First-principles data

Crystal & Symmetry & Method & Volume [Å³/atom] & experimental value \\
\hline
orthorhombic ordered Zr$_{0.5}$Ti$_{0.5}$O$_{2}$ & No. 26 & rigid-ion Morse (force field) & 19 & - \\
monoclinic ordered Cd$_{0.25}$Zn$_{0.75}$O & No. 6 & DFT-PBEsol & 13 & - \\
trigonal WTaN$_{2}$ & No. 156 & SevenNet-l3i5 (machine-learned potential) & 12 & - \\
monoclinic Bi$_{2}$In$_{2}$Ni$_{3}$ & No. 12 & DFT-r2SCAN & 20 & - \\
monoclinic MoWReO$_{9}$ & No. 10 & DFT-PBE & 15 & - \\
monoclinic CdMg$_{5}$SeTe$_{5}$ & No. 8 & MACE-MPA-0+D3(BJ) (machine-learned potential) & 32 & - \\
hexagonal VHfN$_{2}$ & No. 187 & DFT-PBEsol & 10 & - \\
SnGe3 & P-4m2 & GFN1-xTB (tight binding) & 26 & - \\
ordered InAl$_{0.5}$Ga$_{0.5}$O$_3$ & R3, #146 & SevenNet-0 (machine-learned potential) & 11 & - \\
rhombohedral FeCo & No. 166 & DFT-PBEsol & 11 & FeCo (Pm-3m): volume = 11.66 Å³/atom (diffraction) \\
orthorhombic Ga$_{3}$AsSb$_{2}$ & No. 44 & DFT-PBE & 28 & - \\
monoclinic MoWS$_{2}$Se$_{2}$ & No. 6 & r2SCAN+rVV10 & 19 & - \\
zinc blende AlAs & - & LAK & 24 & volume = 22.67 Å³/atom (diffraction) \\
tetragonal NiPdGe & No. 129 & DFT-PBEsol & 13 & - \\
FeTi2S2Se2 & C2/m & DFT-PBEsol & 16 & - \\
trigonal ordered Cd$_{0.5}$Zn$_{0.5}$Se & No. 156 & DFT (LDA) & 24 & - \\
cubic SnCo$_{4}$V$_{4}$Si$_{3}$ & No. 215 & DFT-PBE & 14 & - \\
monoclinic NiFe$_{4}$ & No. 12 & DFT-PBEsol & 11 & - \\
LaMn2Si2 & I4/mmm & PET-OMat-S (machine-learned potential) & 17 & volume = 18.03 Å³/atom (diffraction) \\
monoclinic CaSb$_{2}$ & No. 11 & DFT-PBE & 29 & - \\
cubic PtNa$_{2}$H$_{6}$ & No. 225 & SevenNet-l3i5 (machine-learned potential) & 11 & - \\
monoclinic ordered AlAs$_{0.5}$Sb$_{0.5}$ & No. 8 & PET-OMat-S (machine-learned potential) & 27 & - \\
monoclinic Ni$_{3}$Fe$_{2}$Mn & No. 10 & PET-OMat-S (machine-learned potential) & 11 & - \\
TiB & Pnma & PET-MAD-S 1.6 (machine-learned potential) & 11 & volume = 10.67 Å³/atom (diffraction) \\
BiS2 & C2/m & DFT-PBE & 26 & - \\
trigonal Te & No. 154 & DFT-r2SCAN & 36 & volume = 33.99 Å³/atom (diffraction) \\
monoclinic GaIn$_{5}$As$_{6}$ & No. 8 & SevenNet-l3i5+D3(BJ) (machine-learned potential) & 28 & - \\
NiSi2 & P-3m1 & DFT-PBEsol & 12 & NiSi2 (Fm-3m): volume = 13.17 Å³/atom (diffraction) \\
monoclinic Sn$_{2}$SiGe$_{3}$ & No. 8 & GFN1-xTB (tight binding) & 26 & - \\
α-quartz SiO$_{2}$ & - & rigid-ion Morse (force field) & 13 & volume = 12.54 Å³/atom (diffraction) \\
orthorhombic SnCs$_{2}$Br$_{3}$Cl$_{3}$ & No. 42 & PET-OMat-S (machine-learned potential) & 37 & - \\
orthorhombic RhGe & No. 62 & DFT-PBE & 16 & volume = 15.01 Å³/atom (diffraction) \\